| Formula | Space group | System | Theory | Remark | Result | experiment |
|---|---|---|---|---|---|---|
| cubic Co$_{4}$RuZr | F$\bar{4}$3m, cubic | -2% equibiaxial strain in (001) | DFT (r2SCAN) | - | D(E) averaged from about 0.2 eV below to about 0.2 eV above E$_{F}$ 0.951 states/eV per atom; spin polarization ratio near the Fermi energy -51.57 %; maximum local spin moment 1.712 μ_B | - |
| Nb2Pd4InGa | Pmmm | - | hybrid DFT (HSE06) | - | D(E) averaged from about 0.2 eV below to about 0.2 eV above E$_{F}$ 0.508 states/eV per atom | - |
| tetragonal CdPbF$_{4}$ | P4/mmm, tetragonal | under 15 GPa | mBEEF | - | volume 14 A^3/atom | - |
| tetragonal HfCdN$_{2}$ | I4$_{1}$/amd, tetragonal | - | DFT-PBEsol | - | electron effective mass m* 0.21 m0 | - |
| Zn6STe5 | P3m1 | - | DFT (LDA) | - | heat of formation -0.4 eV per atom | - |
| tetragonal Co$_{5}$W$_{4}$Nb | P4/mmm, tetragonal | - | r2SCAN-L | - | volume 13 A^3/atom | - |
| triclinic SnIn$_{2}$Si$_{3}$O$_{11}$ | P1, triclinic | - | MACE-MPA-0+D3(BJ) (machine-learned potential) | - | frequency of the lowest Γ-point optical mode (negative values denote imaginary frequencies) 88.59 cm⁻¹ | - |
| orthorhombic HgTe | Pnma, orthorhombic | - | optB88-vdW | - | volume 34 A^3/atom | HgTe (F-43m): volume 33.70 Å³/atom (diffraction) |
| tetragonal Al$_{2}$NiCoIr$_{2}$Hf$_{2}$ | P$\bar{4}$m2, tetragonal | uniaxially strained by -1% along [100] | PBEsol+DMFT | - | calculated band gap 0.0 eV | - |
| cubic Kr | Fm$\bar{3}$m, cubic | - | r2SCAN+D3(BJ) | - | electron effective mass m* 0.47 m0 | Kr (solid, Fm-3m): electron mass 0.5 m_e (from Wannier series of methyl iodide impurity, impurity absorption spectra) |
| tetragonal NiLaAs$_{2}$ | P4/nmm, tetragonal | under biaxial strain of +2% in the (001) plane, other dimensions fixed | optB88-vdW | - | D(E) averaged from about 0.2 eV below to about 0.2 eV above E$_{F}$ 0.707 states/eV per atom | - |
| trigonal Co$_{6}$N | P$\bar{3}$1m, trigonal | - | TM | - | D(E) averaged from about 0.2 eV below to about 0.2 eV above E$_{F}$ 1.082 states/eV per atom; spin polarization ratio near the Fermi energy -48.27 %; maximum local spin moment 1.504 μ_B | - |
| rhombohedral AuCs$_{5}$AsP | R$\bar{3}$m, rhombohedral | R$\bar{3}$m ordered phase, 100% dissimilar pairs | DFT (LDA) | doubtful: it includes the strain energy of another functional's geometry | heat of formation -0.5 eV per atom | - |
| hexagonal Cu$_{2}$Ba$_{2}$PAs | P$\bar{6}$m2, hexagonal | +1.5% equibiaxial strain in (10$\bar{1}$0) | DFT (r2SCAN) | - | D(E) averaged from about 0.2 eV below to about 0.2 eV above E$_{F}$ 0.113 states/eV per atom; energy relative to the unstrained structure 3.910 meV per atom; mean in-plane normal stress in the tension-positive convention 1.752 GPa | - |
| minium (Pb$_{3}$O$_{4}$) | - | uniaxially strained by -1.2% along [110] | PET-OMat-S (machine-learned potential) | - | volume 20 A^3/atom | unstrained Pb3O4 (P42/mbc): volume 18.20 Å³/atom (293 K, diffraction) |
| tetragonal In$_{2}$Zr$_{6}$N | P4/mmm, tetragonal | - | PET-OMat-S (machine-learned potential) | - | elastic constant C$_{44}$ 54.40 GPa; Poisson's ratio ν$_{H}$ in the Hill approximation 0.325; aggregate compressional wave velocity V$_{P}$ 4.901 km/s; aggregate shear-wave velocity V$_{S}$ 2.495 km/s; Debye temperature derived from elastic moduli 305.3 K | - |
| orthorhombic Zn$_{3}$HgCdSe$_{5}$ | Imm2, orthorhombic | +2% equibiaxial strain in (001) | HSE03 | - | calculated band gap 1.3 eV | - |
| tetragonal RhMn$_{3}$ | P$\bar{4}$m2, tetragonal | - | DFT (r2SCAN) | - | D(E) averaged from about 0.4 eV below to about 0.4 eV above E$_{F}$ 0.638 states/eV per atom; maximum local spin moment 3.339 μ_B | RhMn3 (Pm-3m): ordered moment 3.6 μB (for Mn, 77 K, neutron powder diffraction) |
| Zr3Sn3Ta2N2 | Fmmm | - | PET-OMAD-S (machine-learned potential) | - | heat of formation -0.2 eV per atom | - |
| Hf3Cr2C2N3 | R3m | - | DFT-PBEsol | - | net spin moment 0.4 μB/atom | - |
| tetragonal AuNi$_{2}$Pd$_{4}$Co | P4mm, tetragonal | - | EAM (force field) | - | frequency of the lowest Γ-point optical mode (negative values denote imaginary frequencies) 52.27 cm⁻¹ | - |
| trigonal Al$_{6}$Se$_{5}$S | P3m1, trigonal | +3% equibiaxial strain in (0001) | GLLB-SC | - | harmonic mean of the directional hole effective masses 0.674 m0 | - |
| orthorhombic WRh$_{2}$MnO$_{8}$ | Cmmm, orthorhombic | - | DFT-PBEsol | - | volume 10 A^3/atom | - |
| tetragonal HgCu$_{2}$SiS$_{4}$ | I$\bar{4}$2m, tetragonal | under 6 GPa | PET-MAD-S 1.6+D3(BJ) (machine-learned potential) | - | volume 18 A^3/atom | - |
| rhombohedral BiFeO3 | R3c | - | DFT-PBEsol | - | volume 12 A^3/atom | volume 12.48 Å³/atom (diffraction) |
| orthorhombic Hg$_{2}$MgTe$_{3}$ | Imm2, orthorhombic | - | DFT (r2SCAN) | - | electron effective mass m* 0.06 m0 | - |
| orthorhombic PbSnIn$_{2}$Cu$_{8}$Sb$_{4}$ | Cmmm, orthorhombic | constrained to the Au$_{8}$In$_{2}$SnPbSb$_{4}$ lattice | DFT-PBEsol | - | D(E) averaged from about 0.4 eV below to about 0.4 eV above E$_{F}$ 0.529 states/eV per atom | - |
| Ru2Ni2Ge3Si | Pm | - | PET-OMat-S (machine-learned potential) | - | heat of formation -0.3 eV per atom | - |
| triclinic SnTiMg$_{4}$O$_{8}$ | P$\bar{1}$, triclinic | - | DFT-PBEsol | - | volume 12 A^3/atom | - |
| FePd | R-3m | - | rMS-RPBEl | - | D(E) averaged from about 0.2 eV below to about 0.2 eV above E$_{F}$ 0.895 states/eV per atom; Fermi velocity averaged over the Fermi surface 3.953 10⁵ m/s; spin polarization ratio near the Fermi energy -67.70 %; maximum local spin moment 3.071 μ_B | FePd (P4/mmm): ordered moment 2.9 μB (for Fe, neutron diffraction) |
| rhombohedral InB$_{6}$As$_{7}$ | R3, rhombohedral | - | DFT (r2SCAN) | - | harmonic mean of the directional hole effective masses 0.230 m0; G$_{VRH}$ 101.6 GPa; Young's modulus (Voigt–Reuss–Hill average) 237.8 GPa; elastic constant C$_{11}$ 262.5 GPa; elastic constant C$_{12}$ 50.32 GPa | - |
| trigonal Mo$_{2}$WSe$_{4}$Te$_{2}$ | P3m1, trigonal | uniaxial strain ∥ [11$\bar{2}$0]: +3.6%, transverse dimensions constant | HSE06+D3 | - | calculated minimum direct band gap 0.859 eV; harmonic mean of the directional hole effective masses 0.686 m0; energy relative to the unstrained structure 14.23 meV per atom; uniaxial normal stress (compression negative) 5.529 GPa | - |